Simulation summary

* SrZn2Ge2 in P4/nmm, (100) surface, 8.7 Å film: HSE06 hybrid DFT density of electronic states g(E) within roughly 0.2 eV on either side of the Fermi level 0.252 states/eV per atom
* RuSe2 in C2/m, #12, sheet, 2 layers: r2SCAN+D3(BJ) ionization energy 5.1 eV
* Ge6SnSe8, neutral Ge vacancy in a sheet, 30-atom cell, from the pure elements: GGA-PBEsol E_form 0.9 eV
* Cu2P in Fm-3m, #225, (111) face, 15.6 Å film: HSE06 hybrid DFT work function Φ 5.1 eV
* 4H-ZnS, Sc_Zn center (site 2 of 2), 1 in 16: r2SCAN meta-GGA (remark: doubtful: the moment doesn't fit the electron count, so bands are partly filled on this k-mesh) cell spin magnetic moment 0.889 μB, maximum site-projected spin moment 0.488 μB
* Hg3Zn5S6Se2 in P3m1, #156, Al_Hg center (site 3 of 3), 1 in 9: r2SCAN+SOC (remark: doubtful: it includes the strain energy of another functional's geometry) substitutional energy -1.1 eV
* ScNbO4 in C2/c, #15, (010) face, 5.2 Å film: r2SCAN+D3(BJ)-ATM (remark: doubtful: the cells may differ in a second way, such as a distortion that only some of them made, so their differences needn't come from the stated change) surface energy σ 1.2 J/m2
* Ca6S5 in C2/m, #12, (010) face, 17.9 Å film: WC E_vac − E_CBM 2.7 eV
* MgAg2GeO4 in I-4, #82: GGA-PBEsol (remark: doubtful: the cell is unstable against strain in DFT) C11 94.01 GPa, C12 138.7 GPa, C13 92.81 GPa, C33 111.7 GPa, C44 -22.20 GPa
* Sc2Co3In in P6_3/mmc, #194: PET-OMat-S (machine-learned potential) C44 12.95 GPa, highest Γ-point phonon frequency of the simulation cell 291.0 1/cm, isotropic Poisson ratio (VRH) 0.382, longitudinal wave velocity of the polycrystalline aggregate 4.738 km/s, transverse elastic wave velocity in the polycrystal 2.068 km/s, Debye temperature from elastic constants 278.0 K
* K3Pt2O4 in Cmcm, neutral Pt vacancy (site 2 of 2), 36-atom cell, from the pure elements: HSE06 hybrid DFT (remark: doubtful: it includes the strain energy of another functional's geometry) E_form 2.5 eV
* HfP2O6F2 in P-3m1, sheet, 1 layer: r2SCAN+D3(BJ)-ATM cleaving energy 0.2 J/m2
* Sr4TeS3 in Pm-3m, #221: HSE06@PBE calculated bandgap energy 3.1 eV
* Mg3H4Si2O9 in P31m: DFT-LDA volume 9 A^3/atom [measured: volume = 9.90 Å³/atom (diffraction)]
* Cs6AlSb3 in P2_1/m, #11, Sn_Sb center (8-fold site), 1 in 12: r2SCAN+D3(BJ) calculated widest gap in the density of states around EF 0.714 eV, calculated gap between the highest occupied and lowest unoccupied levels 0.714 eV
* AmCl3 in P6_3/m, #176, (0001) face, 6.2 Å film: LDA+U (remark: doubtful: the result may have an error that comes from the set-up or the analysis) maximum site-projected spin moment 5.990 μB
* Mg2Pb2TeSSe2 in P-1, #2: SevenNet-l3i5 (machine-learned potential) Voigt–Reuss–Hill shear modulus 20.91 GPa, E_Hill 54.33 GPa, highest Γ-point phonon frequency of the simulation cell 235.8 1/cm, energy of mixing ΔE_mix (reference states: MgPbSSe and MgPbTeSe, both in space group C2/m) 19.56 meV per atom, isotropic Poisson ratio (VRH) 0.299, longitudinal wave velocity of the polycrystalline aggregate 3.432 km/s
* InGa2AlAs4 in Pm, #6, neutral Va_As center (next to 2 Al, 1 Ga and 1 In), 32-atom cell: GGA-PBEsol (remark: doubtful) cell spin magnetic moment 0.334 μB, maximum site-projected spin moment 0.022 μB
* TaAlCo2Cu2 in Imm2, #44: r2SCAN meta-GGA density of electronic states g(E) within roughly 0.4 eV on either side of the Fermi level 0.680 states/eV per atom
* InSbTe2 in P4/mmm, #123, Pb_Sb center, 1 in 8: N12 (remark: doubtful: it includes the strain energy of another functional's geometry) substitutional energy -0.3 eV
* Ti3Mo2Si3 in Amm2, neutral Ti vacancy (8-fold site), 32-atom cell: DFT-LDA density of electronic states g(E) within roughly 0.4 eV on either side of the Fermi level 0.768 states/eV per atom
* ZnSiO3 in Pnc2, #30, (010) face, 7.2 Å film: HSE06 hybrid DFT surface energy σ 0.5 J/m2
* Fe5GaAl4 in P4/mmm, (110) surface, 6.0 Å film: GGA-PBEsol magnetic moment 0.8 μ_B/atom
* In3Ga4P6As in Cm, #8, neutral As_Ga center (site 4 of 4), 28-atom cell: r2SCAN meta-GGA mean radial shift ⟨Δr⟩ of the defect's first neighbours (negative if inward) 0.130 Å, largest atomic shift in the host crystal 0.168 Å
* Y2SnN in R-3m, #166: HSE06 hybrid DFT density of electronic states g(E) within roughly 0.2 eV on either side of the Fermi level 0.226 states/eV per atom, ⟨vF⟩ 6.984 10⁵ m/s
* Mg2CdZnO4 in Cm, (010) surface, 6.7 Å film: r2SCAN meta-GGA surface energy σ 1.2 J/m2
* InGaS2 in P6_3mc, #186: PET-OMAD-S+D3(BJ) (machine-learned potential) (remark: without LO-TO splitting) highest Γ-point phonon frequency 334 1/cm
* Sc2CuGa2 in P4/mbm, neutral Sc vacancy, 30-atom cell: GGA-PBEsol density of electronic states g(E) within roughly 0.4 eV on either side of the Fermi level 0.721 states/eV per atom
* FeNiCu2 in P4mm, #99, (110) face, 5.3 Å film: r2SCAN meta-GGA density of electronic states g(E) within roughly 0.2 eV on either side of the Fermi level 0.646 states/eV per atom, spin polarisation in the vicinity of the Fermi level -46.65 %, maximum site-projected spin moment 3.228 μB
* cubic K2GeF6, (110) face, 8.7 Å film: GAM E_vac − E_CBM 2.2 eV
* Ir3Co in I4/mmm, #139, (100) face, 7.5 Å film: GGA-PBEsol surface energy σ 3.3 J/m2
* Cs4Rb2SbBi in P-6m2, #187, neutral Va_Sb center, 32-atom cell: r2SCAN meta-GGA mean radial shift ⟨Δr⟩ of the defect's first neighbours (negative if inward) 0.184 Å, largest atomic shift in the host crystal 0.328 Å